Simulation summary

With r²SCAN, we obtain for YMnGa (Amm2, #38) an E_f of -0.52 eV atom⁻¹.

Calculations on U2SbTe (P4/mmm, #123) with GGA-PBE yield an E_f of -0.33 eV atom⁻¹.

Calculations on KNbSe2 (P63/mmc) with r²SCAN yield an E_f of -1.18 eV atom⁻¹.

Calculations on NaFe(SO4)F (C2/c, #15) with r²SCAN+U yield an E_f of -2.01 eV atom⁻¹.

Calculations on NaTlCl2 (Cmcm, #63) with r²SCAN+rVV10 yield an E_f of -1.63 eV atom⁻¹.

With r²SCAN+rVV10, we obtain for Cs2S (P42/mnm, #136) an E_f of -1.12 eV atom⁻¹. When Cs2S (Pnma) is measured, the formation enthalpy is -359.8 kJ/mol (298.15 K, National Bureau of Standards evaluated thermochemical table).

With r²SCAN+U, we obtain for Cs3NiO2(O2)2 (P-1, #2) an E_f of -1.10 eV atom⁻¹.

With r²SCAN, we obtain for Li2GeF6 (P321, #150) an E_f of -2.96 eV atom⁻¹.

With r²SCAN+U, we obtain for BaMn3O4 (Ama2, #40) an E_f of -2.13 eV atom⁻¹.

Calculations on ZrAl (P4/mmm, #123) with r²SCAN yield an E_f of -0.48 eV atom⁻¹. Experimentally, ZrAl (Cmcm) has a formation enthalpy of -85 kJ/mol.

Calculations on Cs2VCl5 (P4/mmm, #123) with r²SCAN+U+rVV10 yield an E_f of -1.96 eV atom⁻¹.

Calculations on K2MnF5 (C2/c, #15) with r²SCAN+U+rVV10 yield an E_f of -3.00 eV atom⁻¹.

With r²SCAN, we obtain for CsNa2AuO2 (Pnnm, #58) an E_f of -1.18 eV atom⁻¹.

Calculations on FeSn3 (Cmce, #64) with GGA-PBE yield an E_f of 0.05 eV atom⁻¹.

Calculations on cadmium thiogallate (CdGa2S4) with HSEsol yield an E_f of -0.82 eV atom⁻¹.

With r²SCAN+rVV10, we obtain for Na2AuP (Cmcm) an E_f of -0.54 eV atom⁻¹.